hybrid DFT (HSE06) gives MgZrNi₄ (F-43m) a Poisson's ratio νH in the Hill approximation of 0.311, a polycrystalline longitudinal sound velocity of 5.867 km/s, a polycrystalline shear wave velocity of 3.074 km/s and a θD from the mean sound velocity of 434.3 K.

vdW-DF-cx gives ordered Ge₀.₅Si₀.₅O₂ (Fdd2) (under uniaxial strain of +3% in the [001] direction) an effective mass of electrons of 0.56 m₀.

LAK gives TiTa₂Mo (P4/mmm) an atomic volume of 18 Å³/atom.

DFT-PBEsol predicts that copper germanium telluride (Cm) (ordered variant in Cm) has an average DOS within approximately ±0.4 eV of the Fermi level of 0.413 states/eV per atom and a relative energy E_rel (reference: Imm2 ordering) of 36.10 meV atom⁻¹.

hybrid DFT (HSE06) gives Rb₂LaReN₄ (I-4) (remark: doubtful) a harmonic average of the effective mass of holes over crystal directions of 2.327 m₀.

SCAN+rVV10 gives In2Al6As7Sb (P3m1) a formation energy per atom of -0.4 eV/atom.

DFT-PBEsol predicts that Mn₃Ru₃Pt₂Ni₂ (P4mm) (remark: not the ground state) has a net magnetic moment μ of 1.0 μB per atom.

PBEsol+D3 gives CsNa₂P (Fm-3m) a formation energy per atom of -0.2 eV/atom.

DFT (r2SCAN) predicts that Cs2RhBr5 (P4/mmm) has an atomic volume of 38 Å³/atom.

When La3NbO7 (Pnma) is measured, the Poisson's ratio is 0.267 (polycrystal, 97.3% dense, ultrasonic pulse-echo). MACE-MPA-0+D3(BJ) (machine-learned potential) predicts that La3NbO7 (Pnma) has a Hill shear modulus of 57.89 GPa, an aggregate Young's modulus Y (VRH) of 147.1 GPa, a Poisson's ratio νH in the Hill approximation of 0.271, a polycrystalline longitudinal sound velocity of 5.438 km/s, a polycrystalline shear wave velocity of 3.049 km/s and a θD from the mean sound velocity of 409.0 K.

r²SCAN+D3(BJ) predicts that NbW₃Se₈ (Imm2) has an atomic volume of 21 Å³/atom.

SevenNet-l3i5 (machine-learned potential) predicts that ordered PbS₀.₅Te₀.₅ (P4/mmm) has a second-order elastic constant C44 of 10.91 GPa, a Poisson's ratio νH in the Hill approximation of 0.289, a polycrystalline longitudinal sound velocity of 2.966 km/s, a polycrystalline shear wave velocity of 1.617 km/s and a θD from the mean sound velocity of 170.0 K.

hybrid DFT (HSE06) predicts that Li₂BaCrO₄ (I-42m) has a B0 of 82 GPa.

r²SCAN+D3(BJ) predicts that TeP2O6F2 (P-3) has an atomic volume of 14 Å³/atom.

DFT-PBEsol predicts that Zr₂Ti₂Mo₃N₇ (R3m) has an atomic volume of 10 Å³/atom.

PET-OMat-S (machine-learned potential) predicts that ZrPtGe4 (P2/m) has an atomic volume of 19 Å³/atom.

Stillinger-Weber (force field) gives 4H-zinc monosulfide (+2% [0001] uniaxial strain, lateral dimensions fixed) a ΔE vs. the undeformed cell of 2.469 meV atom⁻¹ and a stress along the uniaxial loading direction (positive for tension) of 1.967 GPa.

TASK predicts that MgMnH₆ (P312) (remark: not the ground state) has an effective mass of electrons of 0.56 m₀.

HSE03 predicts that NbAgGe₂ (P4/nmm) (remark: without LO-TO splitting) has an ω_max(Γ) of 255 cm^-1.

DFT (r2SCAN) gives AuAlSe₂ (I-42d) (remark: doubtful: it includes the strain energy of another functional's geometry) a formation energy per atom of -0.6 eV/atom.

DFT-PBEsol gives NaCl-type ytterbium monoarsenide (remark: doubtful) an average DOS within approximately ±0.2 eV of the Fermi level of 0.114 states/eV per atom.

MS2 gives CoIn (Pm-3m) a net magnetic moment μ of 0.4 μB per atom.

SevenNet-l3i5 (machine-learned potential) gives HfZrCo2Pd2Zn2 (P-4m2) (remark: without LO-TO splitting) an ω_max(Γ) of 184 cm^-1.

DFT (LDA) gives V₂PdAu (P4/mmm) a formation energy per atom of -0.1 eV/atom.